rock-salt SrO (space group Fm-3m) by DFT (PBE) -> theoretical min. direct gap 3.412 eV; vs lab value: smallest direct gap = 5.79 eV (NaCl structure, 2 K, at X)
rhombohedral ordered GaSe0.5S0.5 (space group No. 160) by r²SCAN+D3(BJ) -> theoretical energy band gap 1.71 eV
rhombohedral ordered Cd0.5Zn0.5SnO3 (space group No. 146) by MACE-MPA-0 (machine-learned potential) (remark: without LO-TO splitting) -> top zone-centre optical mode 585 1/cm
3C-RuBaO3, under 2 GPa by DFT (PBEsol) (remark: doubtful) -> net spin moment 0.22 Bohr magnetons per atom; vs lab value: RuBaO3 (3C cubic perovskite, Pm-3m) at ambient pressure: saturation moment per atom = 0.16 μB
monoclinic chromium hafnium oxide (Cr2HfO5) (space group No. 15) by PBE+U -> net spin moment 0.75 Bohr magnetons per atom
orthorhombic lanthanum niobium oxide (La3NbO7) (space group No. 63), -4.5% [100] uniaxial strain, lateral dimensions fixed by DFT (PBE) (remark: doubtful) -> energy relative to the unstrained structure 24.83 meV/atom
monoclinic ordered Ge0.75Si0.25O2 (space group No. 5) by r2SCAN meta-GGA -> CBM effective mass 0.51 m₀
zinc-blende AlAs by DFT (PBEsol) (remark: without LO-TO splitting) -> top zone-centre optical mode 354 1/cm; vs lab value: highest zone-centre phonon = 363 cm⁻¹ (zinc blende, Raman)
orthorhombic Mo3Ru5 intermetallic (space group No. 25), (001) biaxial strain, ε = -1.5% by r2SCAN meta-GGA -> maximum distance from Mo to its first-shell neighbors 2.784 Å, strain along the (001) plane normal 1.367 %
B27 TiSi, (001) biaxial strain, ε = -1.5% by PET-OMat-S (machine-learned potential) -> energy relative to the unstrained structure 6.705 meV/atom, mean in-plane stress σ_∥ (positive = tensile) -4.887 GPa
4H-Si (space group P63/mmc) by revTPSS -> theoretical energy band gap 0.58 eV; vs lab value: Si (diamond structure, Fd-3m): band gap = 1.12 eV
trigonal lithium gallium silicide (Li18Ga5Si3) (space group No. 156) by DFT (PBE) -> volumetric mass density 2.219 g/cc, nearest-neighbor distance averaged over all atoms 2.580 Å, unit-cell edge length a 4.455 Å, cell parameter along the c axis 24.28 Å, d_avg (Ga site to first-shell neighbours) 2.874 Å
rhombohedral lanthanum bismuth aluminum oxide (LaBiAl2O6) (space group No. 155) by SevenNet-l3i5 (machine-learned potential) -> lowest zone-center optical phonon frequency (negative if imaginary) -89.27 1/cm
tetragonal PF4Br (space group No. 129) by DFT-LDA -> cell volume per atom 15.0 Å^3/atom
trigonal MoWCSi (space group No. 156) by DFT (PBEsol) (remark: without LO-TO splitting) -> top zone-centre optical mode 618 1/cm
SnSb2Te4, sheet, +2% biaxial strain in its plane by rSCAN -> conduction band minimum below the vacuum level 4.48 eV
cubic cesium nickel fluoride (Cs2NiF6) (space group No. 225) by r2SCAN meta-GGA -> theoretical energy band gap 2.39 eV
hexagonal strontium platinum antimonide (SrPtSb) (space group No. 187), (0001) biaxial strain, ε = -0.75% by DFT (PBEsol) -> unit-cell edge length a 4.477 Å, cell parameter along the c axis 4.484 Å, volumetric mass density 8.630 g/cc, nearest-neighbor distance averaged over all atoms 2.864 Å, shortest bond length from Pt to its first coordination sphere 2.585 Å, maximum distance from Pt to its first-shell neighbors 2.585 Å; vs lab value: unstrained SrPtSb (ordered AlB2 type, P-6m2): a = 4.504, c = 4.507 Å
tetragonal MnCo6Pt intermetallic (space group No. 123), (100)-plane biaxial strain: +1.5%, cell clamped out of plane by DFT-LDA -> net spin moment 1.17 Bohr magnetons per atom
rhombohedral ordered MgSn0.5Si0.5O3 (space group No. 146) by rigid-ion Morse (force field) -> compression modulus 163 GPa
tetragonal cadmium chromium oxide (CdCrO4) (space group No. 141) by MACE-MPA-0 (machine-learned potential) -> lowest zone-center optical phonon frequency (negative if imaginary) 37.81 1/cm
CdI2-type MnI2, under 4 GPa by DFT-LDA (remark: not the ground state; without LO-TO splitting) -> top zone-centre optical mode 209 1/cm
orthorhombic ordered Ge0.375Si0.625 (space group No. 25), (001) biaxial strain, ε = +2% by PET-OMat-S (machine-learned potential) (remark: without LO-TO splitting) -> top zone-centre optical mode 466 1/cm
α-LiAlO2 (space group R-3m) by SevenNet-0 (machine-learned potential) -> cell volume per atom 8.3 Å^3/atom; vs lab value: LiAlO2 (P41212): volume = 10.43 Å³/atom (345 K, diffraction)